Calculated properties

According to HSE, W₂BaLi₂O₈ in P2₁/c has a computed smallest direct band-gap energy Eg,dir of 6.57 eV and a computed Eg (with SOC) of 6.52 eV.

In experiments on BaSbO3 (breathing-distorted cubic perovskite, Fm-3m), the smallest direct gap is 2.54 eV (powder, 300 K, diffuse reflectance spectroscopy). According to r²SCAN+rVV10, BaSbO₃ in R-3 has a computed smallest direct band-gap energy Eg,dir of 2.08 eV.

According to HSE, BeCP₂ in I-42d has a computed smallest direct band-gap energy Eg,dir of 2.20 eV, a density of 2.87 g/cm^3 and a formation energy ΔEcp relative to the most competing phases of 317 meV atom⁻¹.

Measurements on SiO2 (P42/mnm) find an optical gap of 8.75 eV (single crystal, 290 K, optical absorption threshold). At the HSE level, keatite (SiO₂) shows a computed smallest direct band-gap energy Eg,dir of 7.61 eV.

At the HSE level, SnCaNaBrCl₄ in P2₁/c shows a computed smallest direct band-gap energy Eg,dir of 4.24 eV and a computed Eg (with SOC) of 4.08 eV.

At the HSE06+D3 level, CaSn2N2 in R-3m shows a computed smallest direct band-gap energy Eg,dir of 1.73 eV, a density of 5.96 g/cm^3 and a formation energy ΔEcp relative to the most competing phases of 137 meV atom⁻¹.

In the lab, GeS2 (phase not stated) shows a density of 3.01 g/cm³. According to HSE06+D3, GeS2 in Ibam has a computed smallest direct band-gap energy Eg,dir of 3.29 eV, a density of 3.06 g/cm^3 and a formation energy ΔEcp relative to the most competing phases of 40 meV atom⁻¹.

At the HSE level, gallium beta-alumina (Al₁₁GaO₁₇) shows a computed smallest direct band-gap energy Eg,dir of 5.65 eV.

At the HSE level, ordered Sc₂Se₂.₅S₀.₅ in C2/m shows a computed smallest direct band-gap energy Eg,dir of 0.59 eV, a computed Eg (with SOC) of 0.40 eV, a density of 4.24 g/cm^3 and a formation energy ΔEcp relative to the most competing phases of 97 meV atom⁻¹.

At the r²SCAN level, GaBe₄O₄N in Imm2 shows a computed smallest direct band-gap energy Eg,dir of 3.79 eV.

According to HSE, Si₃F₁₀ in P-1 has a computed smallest direct band-gap energy Eg,dir of 2.94 eV, a density of 1.87 g/cm^3 and a formation energy ΔEcp relative to the most competing phases of 57 meV atom⁻¹.

According to HSE, ordered NaMg₀.₅Cd₁.₅AlTe₄ in P1 has a computed smallest direct band-gap energy Eg,dir of 2.24 eV and a formation energy ΔEcp relative to the most competing phases of 25 meV atom⁻¹.

According to HSE, LaGa3O6 in C2/c has a computed smallest direct band-gap energy Eg,dir of 4.73 eV, a density of 5.99 g/cm^3 and a formation energy ΔEcp relative to the most competing phases of 13 meV atom⁻¹.

According to HSE, MoLiOBrF₄ in P1 has a computed smallest direct band-gap energy Eg,dir of 1.70 eV.

According to HSE, CrInS₃ in R3c has a computed smallest direct band-gap energy Eg,dir of 1.73 eV and a computed Eg (with SOC) of 1.62 eV.

According to r²SCAN, BaCsP in Pnma has a computed smallest direct band-gap energy Eg,dir of 1.60 eV.

At the HSE level, CuHg2GaS4 in I-42m shows a computed smallest direct band-gap energy Eg,dir of 1.11 eV, a computed Eg (with SOC) of 1.09 eV, a density of 6.18 g/cm^3 and a formation energy ΔEcp relative to the most competing phases of 19 meV atom⁻¹.

According to r²SCAN+rVV10, IrMgSbS₃ in P2₁ has a computed smallest direct band-gap energy Eg,dir of 1.34 eV.

According to HSE, IrRuY₂NaH₁₂ in R3m has a computed smallest direct band-gap energy Eg,dir of 3.71 eV.

In experiments on BaI2 (Pnma), the density is 5.15 g/cm³ (printed as specific gravity). At the HSE level, BaI₂ in Pa-3 shows a computed smallest direct band-gap energy Eg,dir of 4.91 eV, a density of 4.23 g/cm^3 and a formation energy ΔEcp relative to the most competing phases of 44 meV atom⁻¹.

At the HSE06+D3 level, RuK₂O₂ in I4/mmm shows a computed smallest direct band-gap energy Eg,dir of 0.75 eV, a density of 3.37 g/cm^3 and a formation energy ΔEcp relative to the most competing phases of 266 meV atom⁻¹.

At the HSE level, ordered Sn₀.₅Ge₀.₅Br₄ in F-43m shows a computed smallest direct band-gap energy Eg,dir of 3.14 eV and a computed Eg (with SOC) of 2.97 eV.

At the HSE level, NbDy₂LiO₆ in R3 (remark: 4f levels left out) shows a computed smallest direct band-gap energy Eg,dir of 5.58 eV and a computed Eg (with SOC) of 5.46 eV.

At the HSE level, ZrTiRu2Ir2Al2 in P-4m2 shows a computed smallest direct band-gap energy Eg,dir of 0.86 eV, a density of 11.13 g/cm^3 and a formation energy ΔEcp relative to the most competing phases of 12 meV atom⁻¹.

According to HSE, CsClF₂ in R-3m has a computed smallest direct band-gap energy Eg,dir of 5.55 eV.

According to HSE, PtMgTeO₆ in P321 has a computed smallest direct band-gap energy Eg,dir of 2.65 eV, a density of 7.69 g/cm^3 and a formation energy ΔEcp relative to the most competing phases of 50 meV atom⁻¹.

According to HSE, PbCaSe₂ in R-3m has a computed smallest direct band-gap energy Eg,dir of 1.99 eV and a computed Eg (with SOC) of 1.51 eV.

Experiment gives Ti2MgO5 (Cmcm) a band gap of 3.6 eV (298 K). At the HSE level, karrooite (Ti₂MgO₅) shows a computed smallest direct band-gap energy Eg,dir of 4.55 eV.

According to HSE, NaAgAs2 in Pna21 has a computed smallest direct band-gap energy Eg,dir of 1.10 eV and a density of 4.82 g/cm^3.

At the r²SCAN+U+rVV10 level, CuLiO₂ in R-3m shows a computed smallest direct band-gap energy Eg,dir of 1.47 eV.

According to HSE, Mg₄P₆N₁₂Te in I-43m has a computed smallest direct band-gap energy Eg,dir of 6.11 eV.

Measurements on InLiTe2 (I-42d) find a band gap of 1.46 eV (chalcopyrite) and a density of 4.87 g/cm³ (tetragonal). At the HSE level, chalcopyrite InLiTe₂ in I-42d shows a computed smallest direct band-gap energy Eg,dir of 2.29 eV, a density of 4.72 g/cm^3 and a formation energy ΔEcp relative to the most competing phases of -44 meV atom⁻¹.